compound	symmetry	case	functional	remark	result	expt.
tetragonal SrTiO3	I4/mcm	-	r²SCAN	-	lattice constant a 5.518 Å; lattice parameter c 7.827 Å; density 5.114 g/cc; average distance from each atom to its closest neighbor 2.099 Å; average distance between Ti and its 6 nearest neighbours 1.956 Å	a = 5.507, c = 7.796 Å (50 K); SrTiO3 (perovskite, Pm-3m): density 5.12 g/cm³ (from unit-cell volume)
Nb3AsP2	Imm2, No. 44	-	LAK	-	DOS near E_F (about ±0.4 eV) 0.221 states/eV per atom	-
ordered CdS0.4Se0.4Te0.2	I-4m2, No. 119	-	HSE06@PBE	-	calculated maximum bandgap in the neighbourhood of the Fermi energy 1.237 eV; calculated energy of the lowest unoccupied state relative to the highest occupied state 1.237 eV	-
C15 NbCr2	-	Ta(Nb), 25% Ta	optB88-vdW	doubtful	DOS near E_F (about ±0.4 eV) 1.002 states/eV per atom	-
La2CCl	R-3m, No. 166	-	LAK	-	DOS near E_F (about ±0.4 eV) 0.343 states/eV per atom	-
baddeleyite-type TaNO	-	P(O), 1 in 8	BLYP	doubtful: it includes the strain energy of another functional's geometry	energy of substitution 7.8 eV	-
hexagonal gallium phosphide	-	Li(i)⁰, 36-atom cell, Ga-rich	MS2	doubtful: it includes the strain energy of another functional's geometry	E_form 0.7 eV	-
Pb4Zr2HfTiO12	Amm2	-	B3LYP	-	calculated E_g 3.8 eV	-
ordered Sc0.75In0.25N	I4/mmm, No. 139	Sc(In)⁰, 32-atom cell	HSE06	-	calculated maximum bandgap in the neighbourhood of the Fermi energy 1.528 eV; calculated energy of the lowest unoccupied state relative to the highest occupied state 1.528 eV	-
ordered Si0.5Ge0.4Sn0.1	Imm2, No. 44	-	LDA	-	calculated energy of the lowest unoccupied state relative to the highest occupied state 0.000 eV	-
ScVAs2Br2	Pm, No. 6	2D sheet, 2 layers	PBE+D3(BJ)	-	energy of cleavage 0.4 J/m2	-
carbon	-	Li(C) in a sheet, 1.39% Li	r²SCAN	-	thickness t measured between outermost atomic centres 1.788 Å; mean dopant-site bond length (CN = 3) 2.074 Å; relative variation of the area per atom 0.184 %	-